First-principles data

Task: estimate the r²SCAN+D3(BJ) result for C$_{12}$F$_{8}$N$_{4}$S$_{2}$ (C2/m) (at 3 GPa).
Answer: unit-cell edge length a 9.832 Å, lattice parameter b 5.769 Å, c lattice constant 10.16 Å, crystallographic density D$_{x}$ 2.401 g/cc, mean nearest-neighbour distance 1.355 Å and minimum distance from F to its nearest neighbors 1.298 Å

In experiments on CaSiO3 (perovskite, Pm-3m) at ambient pressure, the density is 4.23 g/cm³ (298 K).
Q: What does HSE06 give for cubic CaSiO3 perovskite (Pm-3m) (at 6 GPa)?
A: The unit-cell edge length a is 3.542 Å, the crystallographic density D$_{x}$ is 4.340 g/cc, the mean nearest-neighbour distance is 1.918 Å, the minimum distance from O to its nearest neighbors is 1.771 Å, the distance from O to its farthest first-shell neighbor is 1.771 Å and the dilatation ΔV/V is -2.313 %.

Task: estimate the r2SCAN result for W$_{2}$TaCN$_{2}$ (P3m1).
Answer: unit-cell edge length a 2.918 Å, c lattice constant 8.585 Å, crystallographic density D$_{x}$ 15.44 g/cc and mean nearest-neighbour distance 2.185 Å

As measured, IrSn (NiAs type, P63/mmc) at ambient pressure has a = 3.988, c = 5.567 Å (298 K).
Task: estimate the r2SCAN result for NiAs-type IrSn (P63/mmc) (at 3 GPa).
Answer: unit-cell edge length a 3.967 Å, c lattice constant 5.622 Å, crystallographic density D$_{x}$ 13.48 g/cc, mean nearest-neighbour distance 2.687 Å, minimum distance from Sn to its nearest neighbors 2.687 Å and distance from Sn to its farthest first-shell neighbor 2.687 Å

Q: What does r2SCAN give for Y2CuZn4Ga3 (P-4m2)?
A: The unit-cell edge length a is 4.089 Å, the c lattice constant is 10.50 Å, the crystallographic density D$_{x}$ is 6.732 g/cc, the mean nearest-neighbour distance is 2.580 Å, the minimum distance from Y to its nearest neighbors is 3.122 Å and the distance from Y to its farthest first-shell neighbor is 3.353 Å.

When Fe2CuInSe4 (I-42m) is measured, a = 5.769, c = 11.495 Å (powder X-ray diffraction).
Q: What does PBEsol give for Fe$_{2}$CuInSe$_{4}$ (I-42m)?
A: The unit-cell edge length a is 5.629 Å, the c lattice constant is 11.22 Å, the crystallographic density D$_{x}$ is 5.658 g/cc and the mean nearest-neighbour distance is 2.407 Å.

Task: estimate the r2SCAN result for Cr$_{5}$Si (Cmmm) (at 5 GPa) (remark: doubtful).
Answer: unit-cell edge length a 4.007 Å, lattice parameter b 12.06 Å, c lattice constant 2.921 Å, crystallographic density D$_{x}$ 6.777 g/cc, mean nearest-neighbour distance 2.467 Å and mean bond length between the Cr site and its 12 nearest neighbours 2.602 Å

Task: estimate the r2SCAN result for Al$_{2}$In$_{3}$B$_{3}$P$_{8}$ (P222) (+1% biaxial strain in the (010) plane).
Answer: unit-cell edge length a 5.270 Å, lattice parameter b 5.211 Å, c lattice constant 10.91 Å, crystallographic density D$_{x}$ 3.760 g/cc, mean nearest-neighbour distance 2.185 Å and minimum distance from P to its nearest neighbors 2.017 Å

Task: estimate the r2SCAN result for GaIn$_{3}$Y$_{2}$N$_{6}$ (P4mm) (at 5 GPa).
Answer: unit-cell edge length a 3.321 Å, c lattice constant 13.77 Å, crystallographic density D$_{x}$ 7.391 g/cc, mean nearest-neighbour distance 2.228 Å and mean bond length between the In site and its 6 nearest neighbours 2.337 Å

Q: What does PBEsol give for FeRh3Al2 (P4/mmm) (-2.4% biaxial strain in the (001) plane)?
A: The unit-cell edge length a is 2.884 Å, the c lattice constant is 9.244 Å, the crystallographic density D$_{x}$ is 9.041 g/cc, the mean nearest-neighbour distance is 2.540 Å, the minimum distance from Al to its nearest neighbors is 2.524 Å and the distance from Al to its farthest first-shell neighbor is 2.558 Å.

Q: What does PBEsol give for CaTe$_{2}$O$_{5}$ (C2/c)?
A: The unit-cell edge length a is 8.556 Å, the lattice parameter b is 11.47 Å, the c lattice constant is 5.688 Å, the crystallographic density D$_{x}$ is 4.785 g/cc, the mean nearest-neighbour distance is 1.947 Å and the ∠(a, c) of the conventional cell is 111.1 °.

In experiments on C22H14N2O2S (C2/c), a = 19.249, b = 11.102, c = 8.547 Å (single crystal, 293.1 K, single-crystal X-ray diffraction, on the paper's own axes).
Q: What does r²SCAN+D3(BJ) give for C$_{22}$H$_{14}$N$_{2}$O$_{2}$S (C2/c)?
A: The unit-cell edge length a is 19.05 Å, the lattice parameter b is 10.90 Å, the c lattice constant is 8.418 Å, the crystallographic density D$_{x}$ is 1.463 g/cc, the mean nearest-neighbour distance is 1.175 Å and the ∠(a, c) of the conventional cell is 105.8 °.

Q: What does r2SCAN give for Sc3As2Se (P63/mmc) (+3% uniaxial strain along [0001])?
A: The unit-cell edge length a is 3.839 Å, the c lattice constant is 19.72 Å, the crystallographic density D$_{x}$ is 4.797 g/cc, the mean nearest-neighbour distance is 2.719 Å, the minimum distance from Se to its nearest neighbors is 2.857 Å and the distance from Se to its farthest first-shell neighbor is 2.857 Å.

Experimentally, unstrained SnS (herzenbergite, Pnma) has a density of 5.22 g/cm³.
Q: What does HSE06 give for tin monosulfide (P2$_{1}$/m) (+3% biaxial strain in the (010) plane)?
A: The unit-cell edge length a is 4.468 Å, the lattice parameter b is 3.960 Å, the c lattice constant is 6.178 Å, the crystallographic density D$_{x}$ is 4.811 g/cc, the mean nearest-neighbour distance is 2.632 Å and the minimum distance from S to its nearest neighbors is 2.632 Å.

Q: What does r2SCAN give for PdCs$_{2}$Se$_{2}$ (Immm)?
A: The unit-cell edge length a is 3.862 Å, the lattice parameter b is 7.902 Å, the c lattice constant is 10.74 Å, the crystallographic density D$_{x}$ is 5.372 g/cc and the mean nearest-neighbour distance is 2.978 Å.

Task: estimate the r2SCAN result for Ni$_{3}$PdTi$_{2}$HfP$_{4}$ (Pm) (at 8 GPa).
Answer: unit-cell edge length a 6.052 Å, lattice parameter b 3.572 Å, c lattice constant 6.901 Å, crystallographic density D$_{x}$ 7.577 g/cc, mean nearest-neighbour distance 2.307 Å and minimum distance from Ni to its nearest neighbors 2.196 Å

Q: What does HSE06 give for Zn$_{3}$CdMgSe$_{5}$ (Imm2)?
A: The unit-cell edge length a is 4.113 Å, the lattice parameter b is 4.113 Å, the c lattice constant is 29.34 Å, the crystallographic density D$_{x}$ is 4.869 g/cc and the mean nearest-neighbour distance is 2.503 Å.

Q: What does r2SCAN give for W$_{4}$HfSi$_{3}$C$_{8}$ (P3m1)?
A: The unit-cell edge length a is 3.165 Å, the c lattice constant is 22.62 Å, the crystallographic density D$_{x}$ is 9.260 g/cc and the mean nearest-neighbour distance is 1.960 Å.

In experiments on TiNaCs2Cl6 (Fm-3m), a = 10.394 Å (X-ray powder diffraction).
Task: estimate the r2SCAN result for TiNaCs$_{2}$Cl$_{6}$ (Fm-3m).
Answer: unit-cell edge length a 10.40 Å, crystallographic density D$_{x}$ 3.241 g/cc, mean nearest-neighbour distance 2.717 Å, minimum distance from Ti to its nearest neighbors 2.434 Å and distance from Ti to its farthest first-shell neighbor 2.434 Å

Task: estimate the PBEsol result for Co$_{8}$Hf (I4/mmm) (spins ferromagnetic).
Answer: unit-cell edge length a 7.555 Å, c lattice constant 3.562 Å, crystallographic density D$_{x}$ 10.62 g/cc and mean nearest-neighbour distance 2.370 Å

Q: What does r2SCAN give for NbTaCN (R-3m)?
A: The unit-cell edge length a is 3.148 Å, the c lattice constant is 30.90 Å, the crystallographic density D$_{x}$ is 11.26 g/cc and the mean nearest-neighbour distance is 2.194 Å.

Task: estimate the HSE06 result for strontium nickelate (P6$_{3}$mc) (-1.5% biaxial strain in the (11-20) plane).
Answer: unit-cell edge length a 5.353 Å, c lattice constant 4.706 Å, crystallographic density D$_{x}$ 5.467 g/cc, mean nearest-neighbour distance 2.004 Å, minimum distance from O to its nearest neighbors 1.840 Å and distance from O to its farthest first-shell neighbor 1.851 Å

Task: estimate the r2SCAN result for Al$_{2}$FeLa$_{3}$O$_{9}$ (Cmmm).
Answer: unit-cell edge length a 5.409 Å, lattice parameter b 16.24 Å, c lattice constant 3.837 Å, crystallographic density D$_{x}$ 6.606 g/cc, mean nearest-neighbour distance 2.042 Å and minimum distance from La to its nearest neighbors 2.635 Å

Q: What does r2SCAN give for Ir3PtCu (R3m) (at 2.5 GPa)?
A: The unit-cell edge length a is 2.719 Å, the c lattice constant is 32.67 Å, the crystallographic density D$_{x}$ is 19.89 g/cc, the mean nearest-neighbour distance is 2.645 Å and the mean bond length between the Ir site and its 12 nearest neighbours is 2.702 Å.